Simulation summary

When tetragonal Ir3P2 (No. 115) is calculated with HSE06, the enthalpy of formation is -0.49 eV per atom.
When FePbTeO6 (P-31c) is calculated with PET-OMat-S (machine-learned potential) (remark: doubtful: it relaxed to a cell whose proportions differ from the given one's by over 8%), the transverse acoustic velocity vT in polycrystalline form is 2.746 km/s and the Debye characteristic temperature from elastic data is 381.5 K.
We ran PET-OMat-S (machine-learned potential) on tetragonal Hg3SeTe2 (No. 119) (P = 2 GPa) and found that its softest optical mode frequency at q = 0 (negative if unstable) is 17.12 cm-1.
We ran r2SCAN on tetragonal LaTa2Ge2 (No. 139) (ε_biax = +0.75% in the (100) plane) and found that its lattice parameter c is 12.31 Å, its crystal density is 10.31 g/cm3, its ⟨dNN⟩ is 2.782 Å, its shortest La–neighbor distance in the first coordination shell is 3.199 Å, its distance from La to its farthest first-shell neighbor is 3.199 Å and its strain perpendicular to the (100) plane is -0.901 %.
We ran HSE06 on rhombohedral PtCo3Ni (No. 160) (remark: doubtful: the cell isn't fully relaxed) and found that its calculated VBM–CBM gap is 0.00 eV.
When anticotunnite magnesium silicide (P = 12 GPa) is calculated with r2SCAN+rVV10, the calculated VBM–CBM gap is 0.00 eV. Experimentally, Mg2Si (antifluorite, Fm-3m) at ambient pressure has a band gap of 0.78 eV (indirect, extrapolated to 0 K, electrical measurements).
When HfZrCu2Ga2 (P-6m2) (+0.5% uniaxial strain along [0001]) is calculated with BEEF-vdW, the volume is 16.7 Å³ per atom.
We ran DSH on rhombohedral MgZnSSe (No. 160) and found that its calculated VBM–CBM gap is 3.46 eV.
When trigonal ordered CdSe0.5Te0.5 (No. 156) is calculated with PBEsol, the volume is 31.1 Å³ per atom.
When C8H28F10N4O2Ti2 (P21/c) is calculated with HSE06 (remark: not the ground state), the total magnetic moment per atom is 0.00 μB per atom.
When As4Te2S (R-3m) is calculated with r2SCAN+D3(BJ), the elastic stiffness coefficient c44 is 22.70 GPa and the ν (Hill average) is 0.228.
We ran MS-PBEl on trigonal Zr2HfS2Se4 (No. 156) (remark: doubtful: it includes the strain energy of another functional's geometry) and found that its enthalpy of formation is -1.42 eV per atom.
When LaSc2ZnN (P4/mmm) is calculated with PBEsol+U+D3(BJ), the calculated VBM–CBM gap is 0.00 eV.
We ran PBEsol on orthorhombic BaAgAlGa2 (No. 44) and found that its DOS near EF (about ±0.2 eV) is 0.415 states/eV per atom.
When AlBN2 (Pmm2) is calculated with revTPSS, the calculated VBM–CBM gap is 2.71 eV.
When orthorhombic Pd2CuGe (No. 59) is calculated with r2SCAN, the volume is 13.9 Å³ per atom.
We ran PET-OMat-S (machine-learned potential) on MgAg2MoSe4 (I-4) (remark: not the ground state; without LO-TO splitting) and found that its highest optical phonon frequency at Γ is 268 cm-1.
When AlB2-type MnB2 (P6/mmm) (+1.12% shear strain between [1-100] and [0001]) is calculated with r2SCAN (remark: doubtful: the result may have an error that comes from the set-up or the analysis), the maximum local spin moment is 2.989 Bohr magnetons. Experiment gives unstrained MnB2 (P6/mmm) an ordered moment of 2.6 μB (powder, for Mn, neutron diffraction).
When monoclinic Ag2Al2S3Te (No. 5) ([001] axis strained by +1.6%, remaining dimensions unchanged) is calculated with HSE06, the calculated smallest direct gap is 2.638 eV, the strain energy is 1.343 meV atom⁻¹ and the uniaxial stress (+ tensile, − compressive) is 1.207 GPa.
We ran PBEsol on tetragonal ZrVFe2Ir2Ga2 (No. 115) and found that its total magnetic moment per atom is 0.12 μB per atom.
When tetragonal ZnLi2SiTe4 (No. 121) is calculated with PET-OMat-S (machine-learned potential), the B0 is 30 GPa.
When orthorhombic VNb2WSe8 (No. 25) is calculated with r2SCAN+D3(BJ) (remark: doubtful), the spin polarisation in the vicinity of the Fermi level is -18.19 %.
We ran HSE06 on hexagonal Ni3AuSn2 (No. 191) (remark: doubtful: it includes the strain energy of another functional's geometry) and found that its enthalpy of formation is -0.12 eV per atom.
When Ta3Nb2Pt (Cmmm) is calculated with PBEsol, the volume is 17.0 Å³ per atom.